First-principles data

With DFT (PBEsol), we obtain for a neutral In-on-Ga antisite in In2GaAlSb4 [R3m] (32-atom cell, from the pure elements) a defect formation enthalpy ΔHf of 0.04 eV. Calculations on the (110) surface of NiAgCu2 [P4mm] (7.6 Å film) with MACE-MPA-0 (machine-learned potential) yield a surface formation energy of 1.23 J/m². With DFT (PBE), we obtain for Hf2GeSiO8 [I-4] (remark: doubtful) a ΔEf of -2.78 eV/atom. With vdW-DF-cx, we obtain for AgCuIn4(100) [I422] (10.3 Å thick film) a work function of 3.76 eV. Calculations on wurtzite CdS(11-20) (8.4 Å thick film) with PW91 yield an ionization energy of 6.11 eV. In the lab, CdS (P63mc) shows an ionisation energy of 7.26 eV (photoemission). With DFT-LDA, we obtain for a two-dimensional crystal of PdBr2 [R-3m] (layer count 2) a work function of 5.68 eV. Calculations on RbAsF6 [R-3] with RPBE yield a calculated band gap of 5.10 eV. Calculations on Pt3PO4F3 [R3] with hybrid DFT (HSE06) yield a calculated widest DOS gap near the Fermi level EF of 2.256 eV and a calculated E_LUMO − E_HOMO of 2.256 eV.